## AlCo4Ge (No. 187)
PBE results
E_form: -0.13 eV atom⁻¹

## Al2RhRu (No. 10), P2/m-ordered
PBEsol results
E_form: -0.89 eV atom⁻¹

## Sc2InN3 (No. 156)
PBE results
remark: doubtful: it includes the strain energy of another functional's geometry
E_form: -1.04 eV atom⁻¹

## ZrS2 (No. 14)
PBEsol results
E_form: -1.58 eV atom⁻¹
experiment: ZrS2 (P-3m1): formation enthalpy = -1.993 eV per atom (at 298 K)

## SnSi5 (P2/m)
PBE results
E_form: 0.09 eV atom⁻¹

## CuAlCl4 (Cmmm)
PET-MAD-S 1.6 (machine-learned potential) results
remark: doubtful: it includes the strain energy of another functional's geometry
E_form: -1.29 eV atom⁻¹

## zinc blende SnC
r2SCAN results
E_form: 0.70 eV atom⁻¹

## ZrTi3V2N6 (Pmm2)
rSCAN results
remark: doubtful: it includes the strain energy of another functional's geometry
E_form: -1.68 eV atom⁻¹

## Zr3TiS2Se6 (No. 6)
PBE+D3(BJ) results
E_form: -1.35 eV atom⁻¹

## Hf2TaBa3O9 (No. 123)
SevenNet-0 (machine-learned potential) results
E_form: -3.25 eV atom⁻¹

## PtRuNa4Sb4 (No. 12)
MACE-MPA-0 (machine-learned potential) results
E_form: -0.24 eV atom⁻¹

## In3PAs2 (No. 21)
PET-MAD-S 1.6 (machine-learned potential) results
E_form: -0.38 eV atom⁻¹

## ordered PtGe0.5Si0.5 (No. 26)
r2SCAN results
remark: doubtful: it includes the strain energy of another functional's geometry
E_form: -0.57 eV atom⁻¹

## Bi2YO4Br (No. 123)
PBE results
E_form: -2.02 eV atom⁻¹

## HgAgI2 (No. 156)
PET-OMAD-S (machine-learned potential) results
E_form: -0.15 eV atom⁻¹

## InCuNi (No. 156)
PBEsol results
E_form: -0.03 eV atom⁻¹

## CrMnOS (No. 6)
PBE results
E_form: -0.90 eV atom⁻¹

## Al2Co (No. 139)
PBE results
E_form: -0.42 eV atom⁻¹

## BaTiIr6Si4 (P6/mmm)
PBE results
remark: doubtful: it includes the strain energy of another functional's geometry
E_form: -0.46 eV atom⁻¹

## KScHf2O6 (Amm2)
PBEsol results
E_form: -3.22 eV atom⁻¹

## Ga3Ru (No. 136)
PET-OMat-S (machine-learned potential) results
E_form: -0.36 eV atom⁻¹

## VTaN2 (No. 38)
MACE-MPA-0 (machine-learned potential) results
E_form: -0.97 eV atom⁻¹

## AuVC2O6 (R-3)
LDA results
remark: doubtful
E_form: -1.46 eV atom⁻¹

## SnHfZn2O6 (No. 146)
r2SCAN results
remark: doubtful: it includes the strain energy of another functional's geometry
E_form: -2.38 eV atom⁻¹